Calculated properties

Crystal; Space group; Case; Method; Remark; Result; experiment
hexagonal titanium mercury nitride (Ti2HgN); P6_3/mmc; -; DFT-PBEsol; -; magnetic moment 0.00 Bohr magnetons per atom; -
monoclinic platinum phosphide (Pt5P2); C2/c; -; DFT-r2SCAN; -; atomic volume 15.5 Å³/atom; -
quaternary Heusler AlCoFeTi; -; -; r2SCAN+rVV10; -; "volumetric mass density 6.63 g/cc; E_hull (compound itself excluded from the hull) -20 meV/atom; cohesive energy of the solid 5.12 eV per atom"; -
tetragonal magnesium mercury zinc sulfide (Mg2HgZnS4); I-42m; -; the study of doping limits (r2SCAN, against HSE06's band edges); -; "EC − EF at the n-type doping limit 0.07 eV; p-type dopability limit above the valence band edge 0.39 eV; larger of the n-type and p-type doping limits 0.39 eV"; -
monoclinic indium gallium aluminum oxide (InGa2AlO6); Cm; -; DFT-r2SCAN; -; atomic volume 11.1 Å³/atom; -
Ca3ReO6; P21/c; -; DFT-r2SCAN; -; "modulus of elasticity in shear 62 GPa; Young's modulus E 160 GPa"; -
orthorhombic tantalum nickel telluride (TaNiTe2); Pmna; -; r2SCAN+rVV10; another defect is cheaper; lowest formation energy of an AB + BA antisite defect pair 2.23 eV; -
triclinic GeIn16O40Sr15; P1; -; r2SCANh; -; formation energy -2.29 eV per atom; -
tetragonal Al4C2SSe; I-4; point defect Mn_Al; the study of a defect (r2SCAN, against HSE06's band edges); -; defect formation energy (DFE) with EF at the center of the band gap, under defect-favoring growth conditions 1.65 eV; -
hexagonal intermetallic YGa2; P6/mmm; -; RPA on RPBE's orbitals, for r2SCAN's lowest face; -; γ_RPA 1.31 J m⁻²; -
C40 TaSi2; P6422; (22-43) surface; DFT-r2SCAN; -; surface energy γ 2.23 J m⁻²; -
CeMn2Ge4O12; P4/nbm; interstitial Ni; r2SCAN+U; may include the filling of a band, with a doubt in its output; E_bind (single Ni interstitial) -0.45 eV; -
monoclinic scandium phosphide (ScP5); P2_1/m; -; DFT-HSE06; -; calculated electronic band gap 0.70 eV; -
orthorhombic intermetallic NdAg6Zn6; Immm; (013) slab; DFT-r2SCAN; -; surface energy γ 1.11 J m⁻²; -
monoclinic zirconium molybdenum oxide (ZrMoO5); C2/c; -; TASK; -; calculated TASK band gap indirectness (E_dir − Eg) 0.03 eV; -
Sr3Ac2Sn4; P21/c; -; r2SCAN+rVV10; -; "volumetric mass density 6.20 g/cc; E_hull (compound itself excluded from the hull) -34 meV/atom; cohesive energy of the solid 3.91 eV per atom"; -
monoclinic O6Si2Sn; C2/c; (110) slab; HSE06, as a correction to r2SCAN+rVV10; about 1.2 eV more on a face of like energy; "E_vac − E_VBM (HSE06) 8.57 eV; E_vac − E_CBM (HSE06, most stable face) 3.27 eV"; -
LaRhTeO6; P-31c; -; DFT-r2SCAN; -; formation energy -1.91 eV per atom; -
Zr6N; P-31m; ion: O, by: interstitial, directions: 1; a learned potential (on structures that it relaxed and DFT didn't); -; Em (O_i, lowest-barrier path, MLIP) 1.88 eV; -
hexagonal intermetallic Ta2FeAl3; P6_3/mmc; -; DFT-r2SCAN; -; bulk elastic modulus 172 GPa; -
tetragonal Fe2GeSi; P4/mmm; (001) slab, without spin polarization; DFT-PBEsol; -; vacuum work function 4.45 eV; -
tetragonal AgCuSnTe4Zn; I-4; (100) slab; the study of adsorption in HSE06+D4 (starting from r2SCAN's structures); -; HSE06-D4 adsorption energy of CO -0.44 eV; -
Ba3Mg2Bi4; C2/m; (001) surface; r2SCAN+rVV10; -; vacuum work function 3.33 eV; -
monoclinic Br2C2N2O2; P2_1/c; -; r2SCAN+rVV10; -; "volumetric mass density 2.97 g/cc; E_hull (compound itself excluded from the hull) 391 meV/atom; cohesive energy of the solid 4.35 eV per atom"; -
monoclinic lithium tantalum niobium oxide (Li16Ta15NbO48); Cm; (021) slab; DFT-r2SCAN; -; surface energy γ 0.81 J m⁻²; -
Y2TiN3; P-3m1; neutral N vacancy, N-rich; DFT-r2SCAN; -; formation energy E_f 3.47 eV; -
orthorhombic manganese zinc nitride (Mn2ZnN); Cmcm; (001) slab; DFT-r2SCAN; -; molecular H2O adsorption energy (DFT, r2SCAN) -0.45 eV; -
SrYAgSe3; Cmcm; (001) surface; DFT-r2SCAN; -; surface energy γ 0.52 J m⁻²; -
ilmenite BiNaO3; -; -; G0W0 from r2SCAN; -; calculated QP gap at the G0W0 level 3.03 eV; optical gap = 2.6 eV (at an unstated temperature)
monoclinic intermetallic Sm2PdGa3; Cm; (20-1) slab; DFT-r2SCAN; -; surface energy γ 0.97 J m⁻²; -
CdZn4S5; R3m; -; G0W0 from r2SCAN; -; calculated QP gap at the G0W0 level 3.03 eV; CdZn4S5 (alloy, F-43m): band gap = 3.25 eV (film, 190 nm, optical absorption)
monoclinic indium sulfide (In6S7); P2_1/m; -; DFT-r2SCAN; -; "volumetric mass density 4.98 g/cc; E_hull (compound itself excluded from the hull) 23 meV/atom; cohesive energy of the solid 3.39 eV per atom"; -